DFT results

- MgZn2O3 in Cm: DFT (LDA) volume 11.5 Å³ per atom
- TiMoS4 in P-6m2, at 6 GPa: GFN1-xTB (tight binding) volume 16.1 Å³ per atom
- Fe₂PtNi₂ in Cm, No. 8, biaxially strained by +3% in the (001) plane: MACE-MPA-0 (machine-learned potential) volume 12.7 Å³ per atom
- CoAuAs₂S₂ in P2₁, No. 4, biaxially strained by +3% in the (010) plane: PET-OMat-S (machine-learned potential) volume 17.9 Å³ per atom
- Cd₂NF in R3̄m, No. 166: PET-OMat-S (machine-learned potential) volume 15.2 Å³ per atom
- Sr₂TiTaO₆ in P4/mmm, No. 123: SevenNet-0 (machine-learned potential) volume 13.0 Å³ per atom
- CaAl₂C₂ in P2/m, No. 10: DFT-PBEsol volume 14.5 Å³ per atom
- SrCaTi₂O₆ in P4mm, No. 99: PBE+U (remark: doubtful) volume 12.2 Å³ per atom
- K₂Cd₂Cl₃I₃ in P4̄m2, No. 115: DFT-PBE volume 38.7 Å³ per atom
- β-cobalt: DFT-PBE volume 11.0 Å³ per atom [expt.: volume 11.17 Å³/atom (diffraction)]
- WNi in R3̄m, No. 166: DFT-PBEsol volume 13.3 Å³ per atom
- Ga₂CO in P3m1, No. 156, uniaxial [112̄0] strain of -1%: DFT-PBEsol volume 12.3 Å³ per atom
- Hf₂TiC₃ in I4/mmm, No. 139: PET-OMat-S (machine-learned potential) volume 11.8 Å³ per atom
- In₃Al₃As₂Sb₄ in P3m1, No. 156: DFT-r2SCAN volume 30.0 Å³ per atom
- Ge₃C in P3̄m1, No. 164: r2SCAN+rVV10 volume 17.5 Å³ per atom
- Na₂FBr in Pmmn, No. 59, biaxially strained by -2.4% in the (100) plane: CHGNet 0.3.0 (machine-learned potential) volume 19.9 Å³ per atom